Cu-Au compound CuAu (space group P6/mmm)
functional: r2SCAN+D3(BJ)-ATM
atomic volume: 16 Å^3/atom
experimental value: CuAu (P4/mmm): volume = 14.39 Å³/atom (diffraction)

VTa4TiC6 (vanadium tantalum titanium carbide) (space group P-3m1)
functional: PET-OMAD-S (machine-learned potential)
elastic constant C44: 208.0 GPa
Voigt-Reuss-Hill Poisson ratio ν_VRH: 0.255
longitudinal wave speed cL in a polycrystal: 6.575 km s⁻¹
vt (polycrystal): 3.772 km s⁻¹
elastic-constant Debye temperature TD: 571.2 K

Sb3AsS2Se4 (space group Cm)
functional: r2SCAN+D3(BJ)
average distance from Sb to its 6 nearest neighbors: 2.825 Å
average distance from As to its 6 nearest neighbors: 2.772 Å

TbSF (space group P4/nmm)
functional: PBEsol+U
atomic volume: 16 Å^3/atom
experimental value: volume = 16.55 Å³/atom (diffraction)

TiSiC2 (space group P-4m2), P = 10 GPa
functional: r2SCAN
theoretical direct band gap: 0.802 eV

Ti-W compound TiW (space group Imma)
functional: r2SCAN
atomic volume: 16 Å^3/atom

RbKAu2SeS (space group Amm2), -0.5% biaxial strain in the (001) plane
functional: SCAN+rVV10
atomic volume: 29 Å^3/atom

ordered Zr0.5Ti0.5Te3 (space group Pm)
functional: r2SCAN+D3(BJ)
formation energy from the elements: -0.7 eV/atom

LaIrAs (lanthanum iridium arsenide) (space group I41md)
functional: HSE06
theoretical band gap: 0.0 eV
experimental value: band gap = 0 eV (a metal, no gap)

LaPdAg2 (space group R3m)
functional: HSE06
remark: without LO-TO splitting
top zone-centre optical mode: 160 cm⁻¹

alpha-MoCl3
functional: rVV10
atomic volume: 23 Å^3/atom
experimental value: volume = 22.22 Å³/atom (diffraction)

Zn-Pd-Cu compound ZnPd2Cu (space group Fm-3m), +0.8% isotropic strain within the (110) plane
functional: HSE06
min. optical phonon freq. at Γ (imag. as negative): 148.9 cm⁻¹

CsCd4P2As (space group P4/mmm)
functional: SCAN
theoretical direct band gap: 0.714 eV

Ba2Au4ZnGaIn2 (space group C222)
functional: PBEsol
formation energy from the elements: -0.5 eV/atom

orthorhombic perovskite KNbO3
functional: PET-OMAD-S (machine-learned potential)
atomic volume: 13 Å^3/atom
experimental value: volume = 12.94 Å³/atom (diffraction)

Co-Pd compound CoPd3 (space group P4/mmm), -1% isotropic strain within the (001) plane
functional: LDA
atomic volume: 13 Å^3/atom